the RPA on formation and cohesion (on r2SCAN's orbitals) gives LiNO3 (R-3c) a RPA formation energy of -0.96 eV per atom and a cohesive energy E_coh from ACFDT-RPA of 3.67 eV per atom. Measurements on it find a formation enthalpy of -482.9 kJ/mol, or -1.001 eV/atom (298.15 K, National Bureau of Standards evaluation of thermochemical measurements). the RPA on formation and cohesion (on r2SCAN's orbitals) predicts that TiTaC2 (P4/mmm, tetragonal) (remark: from hcp Ti) has a RPA formation energy of -0.89 eV per atom. the RPA on formation and cohesion (on r2SCAN's orbitals) predicts that Be2C (Fm-3m) has a RPA formation energy of -0.37 eV per atom and a cohesive energy E_coh from ACFDT-RPA of 4.86 eV per atom. In experiments on Be2C (Fm-3m), the formation enthalpy is -27.96 kcal/mol (298.15 K) and the cohesive energy is 5.12 eV per atom (cubic, atomization energy from thermochemical data at 298 K). the RPA on formation and cohesion (on r2SCAN's orbitals) predicts that La2Pt2O7 (Fd-3m, cubic) has a RPA formation energy of -2.04 eV per atom. the RPA on formation and cohesion (on r2SCAN's orbitals) predicts that Mn2Co3Si (Cmmm) (remark: from α-Mn and ferromagnetic hcp Co) has a RPA formation energy of -0.224 eV per atom. the RPA on formation and cohesion (on r2SCAN's orbitals) predicts that PtIn2 (Fm-3m, cubic) (remark: from fcc In) has a RPA formation energy of -0.545 eV per atom. the RPA on formation and cohesion (on r2SCAN's orbitals) gives FeSi-type ruthenium monosilicide (P213, cubic) a RPA formation energy of -0.61 eV per atom and a cohesive energy E_coh from ACFDT-RPA of 6.13 eV per atom. Experimentally, RuSi (phase not stated) has a formation enthalpy of -67 kJ/mol (298 K). the RPA on formation and cohesion (on r2SCAN's orbitals) predicts that germanium ditelluride (P-3m1, trigonal) has a RPA formation energy of 0.107 eV per atom and a cohesive energy E_coh from ACFDT-RPA of 2.66 eV per atom. the RPA on formation and cohesion (on r2SCAN's orbitals) predicts that Sc4SbTe4 (I4/m) has a RPA formation energy of -1.24 eV per atom and a cohesive energy E_coh from ACFDT-RPA of 4.28 eV per atom. the RPA on formation and cohesion (on r2SCAN's orbitals) predicts that zincblende indium monophosphide (remark: from fcc In) has a RPA formation energy of -0.312 eV per atom. As measured, InP (F-43m) has a formation enthalpy of -75 kJ/mol (298 K, thermochemical tables). the RPA on formation and cohesion (on r2SCAN's orbitals) gives sinoite (disilicon dinitride oxide) a RPA formation energy of -1.77 eV per atom and a cohesive energy E_coh from ACFDT-RPA of 5.96 eV per atom. In experiments on Si2ON2 (Cmc21), the formation enthalpy is -887.5 kJ/mol (sinoite, 298.15 K). the RPA on formation and cohesion (on r2SCAN's orbitals) gives TiFeCoGe (F-43m) (remark: from hcp Ti and ferromagnetic hcp Co) a RPA formation energy of -0.346 eV per atom. the RPA on formation and cohesion (on r2SCAN's orbitals) gives Mg2SnGeN4 (Pc) (remark: from white Sn) a RPA formation energy of -0.61 eV per atom. the RPA on formation and cohesion (on r2SCAN's orbitals) gives CoNiSi4 (P4/mmm) (remark: from ferromagnetic hcp Co) a RPA formation energy of -0.33 eV per atom. the RPA on formation and cohesion (on r2SCAN's orbitals) gives BaTe2O6 (Cmcm, orthorhombic) a RPA formation energy of -1.72 eV per atom and a cohesive energy E_coh from ACFDT-RPA of 4.05 eV per atom. the RPA on formation and cohesion (on r2SCAN's orbitals) predicts that calcium carbodiimide (R-3m, rhombohedral) has a RPA formation energy of -0.91 eV per atom and a cohesive energy E_coh from ACFDT-RPA of 5.46 eV per atom. In experiments on it, the formation enthalpy is -350.6 kJ/mol (F5_1, 298 K). the RPA on formation and cohesion (on r2SCAN's orbitals) predicts that Rb2LiVS4 (Fddd, orthorhombic) has a RPA formation energy of -1.32 eV per atom. the RPA on formation and cohesion (on r2SCAN's orbitals) predicts that TiNb2C3 (C2/m, monoclinic) (remark: from hcp Ti) has a RPA formation energy of -0.78 eV per atom. the RPA on formation and cohesion (on r2SCAN's orbitals) predicts that AgAu3In (P21/m) (remark: from fcc In) has a RPA formation energy of -0.10 eV per atom. the RPA on formation and cohesion (on r2SCAN's orbitals) gives Mg3N2 (Pn-3m) a RPA formation energy of -0.49 eV per atom and a cohesive energy E_coh from ACFDT-RPA of 3.22 eV per atom. In the lab, Mg3N2 (Ia-3) shows a cohesive energy of 439.58 kcal/mol (0 K). In the lab, Mg3N2 (cubic, Ia-3) shows a formation enthalpy of -461.5 kJ/mol, or -0.9566 eV/atom (298 K). the RPA on formation and cohesion (on r2SCAN's orbitals) gives Hf2NiP (P21/m, monoclinic) a RPA formation energy of -0.95 eV per atom and a cohesive energy E_coh from ACFDT-RPA of 6.02 eV per atom. the RPA on formation and cohesion (on r2SCAN's orbitals) gives cubic spinel cadmium indium oxide (remark: from fcc In) a RPA formation energy of -1.71 eV per atom. the RPA on formation and cohesion (on r2SCAN's orbitals) gives dicopper tin trisulfide (Cc, monoclinic) (remark: from white Sn) a RPA formation energy of -0.44 eV per atom. Experiment gives it a formation enthalpy of -264 kJ/mol (from its formation enthalpy from sulphides). the RPA on formation and cohesion (on r2SCAN's orbitals) predicts that CN (P63/mmc, hexagonal) has a RPA formation energy of 0.39 eV per atom and a cohesive energy E_coh from ACFDT-RPA of 5.54 eV per atom. the RPA on formation and cohesion (on r2SCAN's orbitals) predicts that Cu4MnSe4 (I-42m, tetragonal) (remark: from α-Mn) has a RPA formation energy of -0.32 eV per atom. the RPA on formation and cohesion (on r2SCAN's orbitals) predicts that In3O4 (Fd-3m, cubic) (remark: from fcc In) has a RPA formation energy of -1.64 eV per atom. the RPA on formation and cohesion (on r2SCAN's orbitals) gives inverse perovskite Sc3InN (remark: from fcc In) a RPA formation energy of -1.157 eV per atom. the RPA on formation and cohesion (on r2SCAN's orbitals) predicts that BeZnSi2P4 (I-4) has a RPA formation energy of -0.44 eV per atom and a cohesive energy E_coh from ACFDT-RPA of 3.76 eV per atom. the RPA on formation and cohesion (on r2SCAN's orbitals) predicts that KPN2 (I-42d, tetragonal) has a RPA formation energy of -0.57 eV per atom. the RPA on formation and cohesion (on r2SCAN's orbitals) predicts that NaSnF5 (C2/c) (remark: from white Sn) has a RPA formation energy of -2.77 eV per atom. the RPA on formation and cohesion (on r2SCAN's orbitals) gives potassium hafnium fluoride (Fm-3m, cubic) a RPA formation energy of -3.53 eV per atom. the RPA on formation and cohesion (on r2SCAN's orbitals) predicts that NbMnSi (P-62m, hexagonal) (remark: from α-Mn) has a RPA formation energy of -0.558 eV per atom.